DFT results

[DFT-HSE06] stannite CuZn2InS4 in I-42m, +1.6% uniaxial strain along [110]: theoretical bandgap = 2.03 eV
[DD-r2SCANH] Ba3SiSeS3O in R3m: theoretical bandgap = 4.57 eV
[rev-vdW-DF2] NbSe₂ in R3̄m: theoretical bandgap = 0.00 eV; vs lab value: NbSe2 (P63/mmc): band gap 0 eV (a metal, no gap)
[DFT-PBEsol] SrLaAsS in R3m, +5.4% shear strain between [11-20] and [0001] (remark: doubtful): static relative permittivity = 24.2
[PET-OMat-S (machine-learned potential)] BeInAlSe₄ in I4̄ (remark: without LO-TO splitting): top zone-centre optical mode = 479 cm-1
[DFT-r2SCAN] HfZr2TiN2 in Amm2: mean density of states in a window of roughly ±0.4 eV centred on E_F = 0.469 states/eV per atom
[MACE-MPA-0+D3(BJ) (machine-learned potential)] HfS₃ in P2₁/m (remark: without LO-TO splitting): top zone-centre optical mode = 482 cm-1; vs lab value: highest zone-centre phonon 524 cm⁻¹ (monoclinic P2_1/m, single crystal, 300 K, Raman)
[DFT-HSE06] NaInSe₂ in R3m: theoretical E_g (direct) = 1.924 eV
[DFT-HSE06] ordered CdS₀.₈Se₀.₂ in R3m, external pressure of 2 GPa: wavenumber of the lowest-lying optical phonon at the Brillouin zone centre (negative if imaginary) = 26.43 cm-1
[DFT-PBEsol] Sc₄HfTiIr₆ in C2/m, biaxially strained by -1% in the (100) plane: cell volume per atom = 16.0 Å³/atom
[DFT-r2SCAN] Zr2MoCu in Fm-3m: mean density of states in a window of roughly ±0.2 eV centred on E_F = 0.687 states/eV per atom, average v_F = 4.330 10⁵ m/s, polarization-averaged intraband plasma energy = 4.737 eV, directionally averaged resistivity–mean free path product = 10.57 10⁻¹⁶ Ω m²
[DFT-PBEsol] WIr₂Ni in P4/mmm: heat of formation = -0.14 eV/atom